Simulation summary

Within PBE, Bi2ScAlO6 (P4/mmm, #123) is found to have a calculated energy band gap of 0.81 eV.

ZrCo6Ge6 (P6/mmm, #191) was studied in rev-vdW-DF2, where its density of states within about 0.4 eV of the Fermi energy equals 0.716 states/eV per atom.

C (R-3m) (+1% biaxial strain in the (0001) plane) was studied in rev-vdW-DF2, where its volume per atom equals 9.1 Å^3/atom. Measurements on unstrained C (Fd-3m) find a volume of 5.67 Å³/atom (diffraction).

Within PBE, ordered Ge0.5Si0.5S2 (I-4, #82) (uniaxial strain ∥ [110]: +3.6%) is found to have an electron effective mass m* of 1.31 m_0.

ordered MoSe0.25Te1.75 (P3m1, #156) (uniaxial strain ∥ [1-100]: +0.5%) was studied in LDA, where its electron effective mass m* equals 0.79 m_0.

Pr7Ni5In6Ge3 (P-6, #174) was studied in PBE, where its heat of formation equals -0.60 eV/atom.

MgNi4S8 (R-3m, #166) was studied in r2SCAN (remark: doubtful), where its density of states within about 0.4 eV of the Fermi energy equals 0.485 states/eV per atom.

CuZr (Cm) (-3% biaxial strain in the (010) plane) was studied in r2SCAN, where its density of states within about 0.2 eV of the Fermi energy equals 0.922 states/eV per atom.

Within PBEsol, H4MnO2Cl2 (C2/m, #12) (remark: not the ground state) is found to have a compression modulus of 20 GPa.

InGa2Al3P6 (P31m) was studied in PBE, where its heat of formation equals -0.48 eV/atom.

Within LAK, Cd3Pb (R-3m, #166) is found to have a volume per atom of 27.9 Å^3/atom.

ordered Mg0.75Hg0.25 (Pm-3m, #221) was studied in PBEsol, where its density of states within about 0.2 eV of the Fermi energy equals 0.388 states/eV per atom, its Fermi-surface average of vF equals 10.57 10⁵ m/s, its Voigt–Reuss–Hill shear modulus equals 19.03 GPa, its Hill Young's modulus EH equals 50.29 GPa, its elastic stiffness constant C11 equals 62.78 GPa and its elastic stiffness constant C12 equals 38.89 GPa.

Within PBEsol, TiMoRuCo (Pmmm) is found to have a volume per atom of 13.5 Å^3/atom.

ordered Sn0.5Ge0.5 (P3m1, #156) (-1% equibiaxial strain in (0001)) was studied in PBEsol, where its volume per atom equals 28.2 Å^3/atom.

ordered Si0.5Ge0.5O2 (Cmmm, #65) was studied in HSE06, where its calculated energy band gap equals 4.97 eV.

Within PBE, V3Co4NiSi4 (Pm, #6) (-0.8% equibiaxial strain in (001)) is found to have a volume per atom of 11.8 Å^3/atom.

Within PBE, Ba2TiTaO6 (P4/mmm) (remark: doubtful: it includes the strain energy of another functional's geometry) is found to have a heat of formation of -3.04 eV/atom.

Within MS2, Ba2TiNbO6 (P4/mmm) is found to have a density of states within about 0.2 eV of the Fermi energy of 0.212 states/eV per atom.

Within PBE, Fe4Ni (C2/m, #12) (+3% equibiaxial strain in (100)) is found to have a volume per atom of 11.8 Å^3/atom.

Within rev-vdW-DF2, SnZn2SeTe2 (P3m1, #156) is found to have a volume per atom of 24.6 Å^3/atom.

AlN was studied in PBE, where its energy relative to zinc blende equals -21.35 meV/atom.

Within PBEsol, ordered ScGa0.5Al0.5O3 (Cm, #8) (remark: without LO-TO splitting) is found to have a top zone-centre optical mode of 760 cm⁻¹.

Within PBE, Na5LiF6 (C2/m, #12) is found to have a smallest first-neighbour distance of fluorine of 2.197 Å and a maximum distance from F to its first-shell neighbors of 2.387 Å.

Within PBE, spinel ZnIn2O4 (Fd-3m) (-2.4% uniaxial strain along [001]) is found to have a theoretical density of 6.471 g/cm3, a mean nearest-neighbour (NN) spacing of 2.090 Å, a smallest first-neighbour distance of zinc of 2.051 Å, a maximum distance from Zn to its first-shell neighbors of 2.051 Å and a mean strain normal to the load axis of 0.863 %.

ordered InTe0.5Se0.5 (R3m, #160) was studied in PBE+D3, where its heat of formation equals -0.44 eV/atom.

HfN (P6_3/mmc, #194) (uniaxial strain ∥ [0001]: +2.4%) was studied in PBE, where its volume per atom equals 11.8 Å^3/atom. In experiments on unstrained HfN (Fm-3m), the volume is 11.53 Å³/atom (diffraction).

Within PBEsol, PbCdTe2 (P3m1, #156) is found to have an electron effective mass m* of 0.30 m_0.

Lu4Ti3O12 (R-3, #148) (at a pressure of 16 GPa) was studied in r2SCAN, where its a-axis length equals 5.302 Å, its c-axis length equals 24.00 Å, its theoretical density equals 8.829 g/cm3, its mean nearest-neighbour (NN) spacing equals 1.952 Å, its smallest first-neighbour distance of oxygen equals 1.875 Å and its maximum distance from O to its first-shell neighbors equals 2.183 Å.

ordered ScSbSe0.5S0.5Te2 (Imm2, #44) (same cell size and shape as Ga2Sb2SeSTe4) was studied in PBE (remark: doubtful), where its density of states within about 0.2 eV of the Fermi energy equals 0.453 states/eV per atom.

Within PBEsol, ordered Si0.5Sn0.25Ge0.25 (P31m, #157) (-1% equibiaxial strain in (0001)) is found to have an out-of-plane strain normal to (0001) of 0.375 %.

Within PBE, a 2D sheet of Cu3GeSe4 (same cell size and shape as Sn3GeSe4) is found to have a density of states within about 0.2 eV of the Fermi energy of 0.527 states/eV per atom.

A 2D sheet of CdI2 (under an in-plane biaxial strain of +1%) was studied in MACE-MPA-0 (machine-learned potential) (remark: without LO-TO splitting), where its top zone-centre optical mode equals 130 cm⁻¹.